Simulation summary

| Compound | Symmetry | System | Method | Volume [Å³ per atom] | observed |
|---|---|---|---|---|---|
| Fe4Pt3Pd | C2/m | - | GGA-PBEsol | 13.4 | - |
| monoclinic In₃NiAg₄ | P2/m | - | r2SCAN meta-GGA | 18.5 | - |
| tetragonal AlFe₂TiO₆ | P4/mmm | - | r2SCAN meta-GGA | 10.2 | - |
| MgLi4P2 | P42/mnm | - | GGA-PBEsol | 14.6 | - |
| Y4Au3Sb | I4/mmm | - | HSE06 hybrid DFT | 24.2 | - |
| LiO2Br | P42/ncm | +2.4% biaxial strain in the (001) plane | r²SCAN+D3(BJ) | 14.0 | - |
| orthorhombic Mo₁₃Nb₃ | Amm2 | - | PET-OMAD-S (machine-learned potential) | 15.7 | - |
| Ga5B3N7P | P3m1 | - | rVV10 | 10.9 | - |
| orthorhombic CoFePt₂ | Imm2 | - | GGA-PBEsol | 13.2 | - |
| rhombohedral Bi2Se3 | R-3m | +1.5% uniaxial strain along [1-100] | PET-OMat-S+D3(BJ) (machine-learned potential) | 28.5 | unstrained Bi2Se3 (R-3m): volume = 28.38 Å³/atom (diffraction) |
| Zr2NiGeSi | C2/m | -1.2% biaxial strain in the (001) plane | SevenNet-l3i5 (machine-learned potential) | 16.4 | - |
| tetragonal Al₅Co₄Ta | P4/mmm | -0.5% biaxial strain in the (001) plane | r2SCAN meta-GGA | 12.2 | - |